Computed values

Crystal	Space group	Theory	Remark	Result	expt.
FeCoBa2O6	I4/mmm	r2SCAN+U	-	largest local moment 3.36 μ_B; saturation magnetisation μ_0M_s 0.68 T; modulus of the electron spin polarization P(EF) 54 %; E(lowest non-FM order) − E(FM) 47.3 meV per magnetic atom	-
FeO	Fm-3m	DFT-r2SCAN	the magnetic order is undecided	largest local moment 3.52 μ_B; saturation magnetisation μ_0M_s 2.41 T; modulus of the electron spin polarization P(EF) 100 %; E(lowest non-FM order) − E(FM) 2.7 meV per magnetic atom	ordered moment 4.03 μB (for Fe, for the composition Fe₀.₉₉O, at 8 K, by neutron diffraction, on a powder)
U2MnO6	I4/mmm	r2SCAN+U	-	largest local moment 4.39 μ_B; saturation magnetisation μ_0M_s 0.74 T; E(lowest non-FM order) − E(FM) 9 meV per magnetic atom	-
VNbB	Cmcm	DFT-r2SCAN	the magnetic order is undecided	largest local moment 0.27 μ_B; saturation magnetisation μ_0M_s 0.00 T; modulus of the electron spin polarization P(EF) 0.0 %; E(lowest non-FM order) − E(FM) 0.0 meV per magnetic atom	-